Formula; Symmetry; Case; Functional; Remark; Result; lab value
MnCoNi₆ intermetallic; No. 123; -; PBEsol; -; "electronic DOS in a window of about ±0.4 eV centered on the Fermi energy 1.200 states/eV per atom; spin polarization near the Fermi level -43.18 %; maximum local spin moment 3.116 μ_B"; -
SrZrO₂ (strontium zirconium oxide); No. 160; (11-20) facet, 5.4 Å thick; PBE; doubtful: the gap is so narrow that the bands may be crossed or inverted; calculated lowest direct bandgap 0.076 eV; -
NbSnS₂Se₂; No. 6; sheet, 1L nanosheet; PBE+D3(BJ); -; cleaving energy 0.39 J m⁻²; -
HfNbSe4; P2/m; sheet, 2 layers; r2SCAN; doubtful; electronic DOS in a window of about ±0.2 eV centered on the Fermi energy 0.419 states/eV per atom; -
Ge (10-10) surface; No. 194; 10.3 Å thick; PBEsol; doubtful: the cells may differ in a second way, such as a distortion that only some of them made, so their differences needn't come from the stated change; electronic DOS in a window of about ±0.2 eV centered on the Fermi energy 0.334 states/eV per atom; -
epsilon-InSe; No. 187; sheet, layer count 3; LDA; -; electron affinity χ 5.12 eV; InSe (layered, R3m): electron affinity = 4.45 eV (few layers)
ε-GaTe; P-6m2; sheet, 1 layer; HSE06@PBE; -; calculated E_gap 2.15 eV; GaTe (C2/m): band gap = 1.67 eV (nanostructure, 4 layers, room-temperature photoluminescence peak)
SrPt₂ intermetallic; No. 227; neutral interstitial hydrogen atom (Hᵢ), in the platinum-rich limit, using a cell of 24 atoms; MACE-MPA-0 (machine-learned potential); -; energy of formation 0.18 eV; -